With DFT-PBEsol, we obtain for HfSi3C4 (space group P3m1) a volume per atom of 11.6 Å3/atom.
Calculations on hexagonal lanthanum oxysulphide (space group P-3m1) with PBE+D3(BJ) yield a theoretical Eg of 3.11 eV.
Calculations on GeSi2N4 (space group Pm) with optB88-vdW yield a theoretical smallest direct gap of 3.513 eV.
Calculations on spinel Sc2MnS4 (-1.6% uniaxial strain along [001]) with SevenNet-0 (machine-learned potential) yield an elastic strain energy of 0.718 meV per atom and an axial stress under uniaxial loading (tensile positive) of -0.660 GPa.
With DFT-PBEsol, we obtain for MnVP2 (space group P-3m1) a volume per atom of 12.4 Å3/atom.
Calculations on PdNiSi4 (space group R-3m) with DFT-PBE yield a density of states N(E) averaged over approximately EF ± 0.2 eV of 0.338 states/eV per atom, a Hill shear modulus of 22.86 GPa, a Young's modulus (Voigt–Reuss–Hill average) of 64.87 GPa, an elastic modulus C11 of 174.9 GPa, an elastic modulus C12 of 105.2 GPa and an elastic modulus C13 of 116.7 GPa.
Calculations on KNaH2S2 (space group Pm) (-1% biaxial strain in the (001) plane) with DFT-PBE yield a volume per atom of 21.4 Å3/atom.
With GFN1-xTB (tight binding), we obtain for SiGe (space group Amm2) (remark: without LO-TO splitting) a highest Γ-point phonon frequency of 407 cm-1. Measurements on Si0.5Ge0.5 (diamond-type random alloy, Fd-3m) find a highest zone-centre phonon of 490 cm⁻¹ (film, 300 K, Raman scattering).